We ran r²SCAN on Ti3N (R-3c) and found that its spin polarization P of the electric current (P < 0 for minority spin) is 0.00 %, its ħω_p (minimum over directions) is 2.40 eV, its maximum plasma frequency over all directions is 3.35 eV, its ρλ is 15.5 10⁻¹⁶ Ω m², its ρλ figure of merit along the optimum axis is 11.0 10⁻¹⁶ Ω m² and its resistivity–mean free path product along the least favorable axis is 19.5 10⁻¹⁶ Ω m².

When MgAlNOF6 (Imma) is calculated with HSE06+D3, the formation energy is -2.7 eV atom⁻¹.

When Cd2Ni3O8 (C2/m) is calculated with r2SCAN+U, the V/N is 11 A^3/atom.

We ran PBEsol on Sc2TiNbCN3 (P63mc) and found that its magnetic moment per atom is 0.0 Bohr magnetons per atom.

We ran r²SCAN on CaNd3Sc4Te8 (P-3m1) and found that its elastic shear modulus is 33 GPa and its elastic modulus is 83 GPa.

We ran r²SCAN on MnHg2In4Sn2 (P2/m) and found that its elastic shear modulus is 16 GPa and its elastic modulus is 44 GPa.

We ran HSE06 with spin-orbit coupling on Tl2MgTe2 (P-3m1) and found that its calculated band-gap energy is 0.0 eV.

When MgZnTe2 (R3m) (carriers: electrons) is calculated with HSE06 with spin-orbit coupling where it matters, at 300 K, the density of states effective mass for electrons mde with the HSE06 hybrid functional is 0.15 m₀.

We ran r²SCAN on HgZnS2 (I-42d) and found that its elastic shear modulus is 24 GPa and its elastic modulus is 64 GPa.

We ran r2SCAN+DMFT at 600 K with a fixed double counting, paramagnetic, with an assumed rate for phonons on LiVAu6 (Fm-3m) (double counting: fixed, bands: r2scan, kelvin: 600) and found that its ρ_DMFT(600 K) is 79 uOhm cm and its S (DMFT, 600 K) is 4 μV/K.

When LiHg2GaSe4 (I-42m) is calculated with HSE06+D3, the calculated direct gap Eg^dir is 1.47 eV, the calculated SOC-corrected band gap is 1.35 eV, the crystallographic density Dx is 6.59 g/cm3 and the energy relative to competing phases is 6 meV per atom.

When GdScS3 (Pnma) is calculated with r2SCAN with the gap of HSE06, with independent particles, the extinction coefficient k of the film at 193 nm is 1.64 and the index of refraction of the film at 193 nm is 2.34.

We ran r²SCAN on NdMgSb2 (Pbcm) and found that its r.m.s. velocity on the Fermi surface is 8.84 10⁵ m/s, its ħω_p,a is 0.90 eV, its plasma frequency along the b axis is 1.72 eV, its intraband plasma frequency for c-axis polarisation is 5.31 eV and its ratio of the largest to the intermediate plasma frequency (r2SCAN) is 3.1.

We ran r2SCAN, quasi-harmonic to first order on NaBa3Nd3Si6O20 (Ama2) and found that its average linear CTE at room temperature (r2SCAN) is 7.8 ppm/K, its r²SCAN mean coefficient of linear thermal expansion (CLTE) between 300 and 1000 K is 8.9 ppm/K, its mode-averaged Grüneisen parameter at room temperature calculated with the r²SCAN functional is 1.10, its r2SCAN thermal pressure coefficient at room temperature is 2.10 MPa/K, its coefficient of thermal expansion αa in the a direction at room temperature calculated with r2SCAN is 5.7 ppm/K and its r2SCAN b-axis CTE at room temperature is 5.6 ppm/K.

Measurements on MgSe (Fm-3m) find a bulk modulus of 62.8 GPa (powder, energy-dispersive X-ray diffraction under pressure). We ran r2SCAN+rVV10 on MgSe (P63/mmc) and found that its bulk elastic modulus is 55 GPa.

When LiTi4O5 (I4/m) is calculated with r²SCAN, the magnetic moment per atom is 0.0 Bohr magnetons per atom.